Mg4NiRh in #180, (0001)-oriented surface, without spin polarization
functional: r2SCAN+rVV10
surface energy γ: 1.3 J/m²

V3Ga2N in #213
functional: r²SCAN
shear modulus: 122 GPa
Young's modulus of elasticity: 309 GPa

WOs3 in P63/mmc, (0001) surface
functional: r²SCAN
surface energy γ: 2.9 J/m²

ordered Mg0.5Cd0.5Te0.75Se0.25 in #5
functional: r2SCAN+rVV10
atomic volume: 32 A^3/atom

Ba5Nb2O9(O2) in #15
functional: r²SCAN
atomic volume: 16 A^3/atom

HfZrOs2 in Fm-3m, (110) surface
functional: r²SCAN
work function φ: 4.4 eV

Pd3Te8 in R-3, (3-1-21) surface
functional: r2SCAN+rVV10
surface energy γ: 0.6 J/m²

Sn3SiO5 in #9
functional: r²SCAN
shear modulus: 24 GPa
Young's modulus of elasticity: 57 GPa

TaPt2 in Cmcm
functional: r²SCAN
atomic volume: 16 A^3/atom
measured: volume = 15.90 Å³/atom (diffraction)

CaZn11 in #141, (321)-oriented surface
functional: r²SCAN
surface energy γ: 1.1 J/m²

Pd6Se in #62, (010)-oriented surface
functional: r²SCAN
work function φ: 4.8 eV

NbPt2Zn in #139
functional: r²SCAN
crystallographic density Dx: 14.82 g/cm³
signed distance to the hull of all other phases (positive above): 118 meV per atom
cohesive energy per atom: 5.40 eV/atom
total DOS at the Fermi energy: 0.50 per eV per atom